Calculated properties

We ran HSE06+D3 on nitrogen (Cmcm) (uniaxially strained by +3% along [010], zero transverse strain) and found that its calculated smallest direct gap is 9.659 eV, its energy relative to the unstrained cell is -0.781 meV/atom and its uniaxial stress, positive in tension is 0.173 GPa. When N2 (Pa-3) is measured, the optical gap is 8.5 eV (film, 6 K, VUV absorption). We ran DFT-PBEsol on BiInS$_3$ (P2$_1$/m) and found that its calculated smallest direct gap is 1.548 eV. In experiments on BiInS3 (Pnma), the band gap is 1.3 eV (film, 500 nm, optical absorption). When AgPPb (R3m) is calculated with r²SCANh, the calculated smallest direct gap is 1.143 eV. We ran AM05 on AgLiO$_4$Sr$_2$ (P4/mmm) (+3% uniaxial deformation along [001]) and found that its calculated smallest direct gap is 0.656 eV. We ran DD-PBE0 on HfLa$_2$O$_7$Zr (Cm) (at p = 10 GPa) and found that its calculated smallest direct gap is 5.047 eV. We ran DD-RSH-CAM on silicon tetrachloride (I$\bar{4}$2m) and found that its calculated smallest direct gap is 10.25 eV. We ran DFT-HSE06 on Cu2ZnSnS4 (P-42c) and found that its calculated smallest direct gap is 1.292 eV. We ran RS-DDH on Cu2SnCl6 (R3) (-3% biaxial strain in the (0001) plane) and found that its calculated smallest direct gap is 2.645 eV.